## tetragonal LiYO₂
r2SCAN+rVV10 results
formation energy: -3.2 eV/atom

## VMo(BO₃)₂ (space group R3̄)
r2SCAN+U results
volume: 10 Å³/atom

## EuPdAu4 (space group R3m)
DFT (r2SCAN) results
net magnetic moment: 1.1 μB/atom

## Hg₂S (space group P3₁21)
HSE06+D3 results
formation energy: -0.1 eV/atom

## sodium aluminum tetrafluoride (NaAlF₄) (space group Cmcm)
r2SCAN0 results
net magnetic moment: 0.0 μB/atom

## Cd₃Te₂Cl₂ (space group I2₁3)
r2SCAN+D4 results
net magnetic moment: 0.0 μB/atom

## cadmium difluoride (CdF₂) (space group P4₂/mnm)
hybrid DFT (HSE06) results
calculated band gap: 5.0 eV
measured: CdF2 (Fm-3m): band gap = 8.0 eV (approximate)

## K₂PtTe₂ (space group Immm)
DFT (r2SCAN) results
density: 5.37 g/cm³
energy above competing phases: -45 meV/atom
cohesive energy: 3.35 eV/atom

## NaCrTi3O8 (space group Cm)
r2SCAN+U results
remark: the magnetic order is undecided
net magnetic moment: 0.2 μB/atom

## zinc pyrosulfate (ZnS₂O₇) (space group C2)
hybrid DFT (HSE06) results
calculated band gap: 6.8 eV

## titanium disulphide (TiS₂) (space group C2/m)
DFT (PBE) results
volume: 20 Å³/atom
measured: TiS2 (P-3m1): volume = 18.96 Å³/atom (diffraction)

## NiPd₂Cu (space group P4/nmm), double counting: fixed, kelvin: 600
PBEsol+DMFT at 600 K with a fixed double counting, paramagnetic results
paramagnet's gap by DMFT: 0.0 eV
mass enhancement by DMFT: 2.2
electronic heat capacity coefficient γ by DMFT, per formula unit: 38.9 mJ/(mol K²)
paramagnet's largest lasting local moment along one axis by DMFT: 0.7 μB
largest instantaneous local moment along one axis by DMFT: 1.05 μB